Calculated properties

| crystal | space group | system | observed | method | remark | result |
|---|---|---|---|---|---|---|
| Mg2Zn | P-6m2 | - | - | PBE | - | lattice constant a 3.116 Å; cell length c 14.27 Å; density 3.156 g/cm³; mean nearest-neighbor separation 2.919 Å; shortest Zn–X distance (X any atom) 2.880 Å |
| InSbSeTe2 | - | ultrathin sheet, on the lattice of BiSbSeTe2 | - | PBEsol | without LO-TO splitting | highest optical phonon frequency at Γ 178 cm⁻¹ |
| LuHgSn | #216 | - | - | PBEsol | - | cell volume per atom 26.0 Å³ per atom |
| ZrNF | F-43m | - | - | PBE | - | computed lowest direct bandgap 3.813 eV |
| PbSi4C5 | #82 | - | - | AM05 | doubtful: it includes the strain energy of another functional's geometry | formation enthalpy 0.14 eV atom⁻¹ |
| ordered W0.5Mo0.5N | #187 | - | - | rSCAN | - | density of electronic states g(E) within roughly 0.2 eV on either side of the Fermi level 0.549 states/eV per atom; average band velocity magnitude at E_F 6.211 10⁵ m/s |
| ordered GaP0.4As0.6 | #44 | - | - | PBEsol | - | harmonic mean of the directional hole effective masses 0.143 m_e |
| ordered Hf0.2Ti0.8N | #71 | at 4 GPa | - | r²SCAN+rVV10 | - | computed energy gap 0.00 eV |
| Mg4NSbI2 | #119 | - | - | SevenNet-0 (machine-learned potential) | - | cell volume per atom 24.7 Å³ per atom |
| CoAl | #166 | - | - | MEAM (force field) | - | cell volume per atom 13.3 Å³ per atom |
| rock-salt KCl | #225 | at 1 GPa | KCl (Fm-3m) at ambient pressure: band gap = 8.5 eV | PBE | - | computed energy gap 5.24 eV |
| YCl3 | #176 | -0.8% uniaxial strain along [0001] | unstrained YCl3 (C2/m): density = 2.67 g/cm³ | r²SCAN | - | lattice constant a 7.550 Å; cell length c 3.924 Å; density 3.348 g/cm³; mean nearest-neighbor separation 2.755 Å; shortest Y–X distance (X in the first shell) 2.755 Å; maximum first-shell Y–neighbour separation r_max 3.028 Å |
| CdZnSb4 | F222 | - | - | PBE | - | cell volume per atom 30.6 Å³ per atom |
| Ge2MoCrS6 | - | ultrathin sheet | - | PBE | not the ground state | mean nearest-neighbor separation 2.316 Å; vertical height h between the lowest and highest atoms 3.086 Å; lattice constant a 6.121 Å; average distance from the S site to its 3 nearest neighbors 2.414 Å |
| MgCoO2 | #26 | -0.75% biaxial strain in the (001) plane | - | rigid-ion Morse (force field) | - | strain-induced change in total energy 0.564 meV/atom; mean in-plane stress σ_∥ (positive = tensile) -1.009 GPa |
| Zn2GeHfO6 | R3 | +1.6% biaxial strain in the (0001) plane, other dimensions held | - | PBEsol | - | strain-induced change in total energy 6.956 meV/atom; mean in-plane stress σ_∥ (positive = tensile) 7.252 GPa |